First-principles data

Sn2PtS4Se2, sheet, +1.6% biaxial strain in its plane / PBE / average nearest-neighbor distance 2.514 angstrom / out-of-plane distance between the outermost atoms 2.968 angstrom / shortest Se nearest-neighbour distance 2.541 angstrom / distance from Se to its farthest first-shell neighbor 2.739 angstrom
BiPO4 (Cmmm) / MACE-MPA-0 (machine-learned potential) / atomic volume 12.1 Å3/atom; vs experiment: BiPO4 (P21/m): volume 13.44 Å³/atom (diffraction)